Computed values

With rev-vdW-DF2, we obtain for the (100) surface of GeSi2 [P21/m] (11.0 Å film, hydrogen-capped) an electron affinity (EA) of 3.84 eV.
With HSE12, we obtain for a film with its surfaces parallel to the (101̄0) planes of AlK₂F₆ (thickness: approx. 10 Å, indexing: ordered cell, substitution: Rb for outermost K) an electronic density of states near the Fermi level (within about 0.2 eV) of 0.503 states/eV per atom.
With DFT-PBEsol, we obtain for Ge substituting for O (next to 4 Ca) in Ca2Ta2O7 [Fd-3m] (1 in 28) a net spin magnetisation per cell of 2.026 μB and a highest spin magnetic moment among all atomic sites of 0.793 μB.
Calculations on Hf₆CO₂ [P3̄1m] with DFT-r2SCAN yield a bulk modulus K of 180 GPa.
With SG4, we obtain for the (001) Y₂Mg surface [Cmcm] (5.4 Å thick film) (remark: doubtful: it includes the strain energy of another functional's geometry) a surface formation energy of 0.99 J/m2.
Calculations on the (100) Zn₇Ir₃ surface [C2/m] (6.7 Å thick film) with DFT-r2SCAN yield a workfunction of 4.80 eV.
Calculations on P substituting for Te in Ti3S5Te [P3m1] (1 in 4) with MACE-MPA-0 (machine-learned potential) (remark: doubtful: it includes the strain energy of another functional's geometry) yield an energy of substitution of 0.66 eV.
Calculations on MgFePd6 [P4/mmm] with SevenNet-l3i5 (machine-learned potential) yield a volume per atom of 15.1 Å³/atom.
With DFT-r2SCAN, we obtain for NbHf₂Sc₃N₆ [C2/m] a shortest interatomic distance of 2.220 Å.
With DFT-r2SCAN, we obtain for NiPt₂Y₃ [P2₁/m] a length of lattice vector a of 5.547 Å, a unit-cell edge length b of 4.350 Å, a unit-cell edge length c of 10.79 Å, a crystallographic density D_x of 9.204 g/cm3, a mean NN distance of 2.822 Å and a β angle of the conventional unit cell of 97.41 degrees.
Calculations on a substitutional Cd impurity at the Al site (Cd_Al) (site 1 of 3) in Al₅Ru₆Ti [C2/m] (sublattice concentration 1/15) with DFT-r2SCAN yield an energy of substitution of 3.07 eV.
With DFT-HSE06, we obtain for a substitutional Lu impurity at the Ti site (Lu_Ti) in cubic TiS₂ [Fd3̄m] (sublattice concentration 1/16) a calculated widest gap in the density of states around E_F of 0.369 eV and a calculated gap between the highest occupied and lowest unoccupied levels of 0.000 eV. As measured, TiS2 (P-3m1) has a band gap of 0.3 eV (give or take 0.1, an indirect gap, at an unstated temperature, by angle-resolved photoemission, on a nearly stoichiometric sample).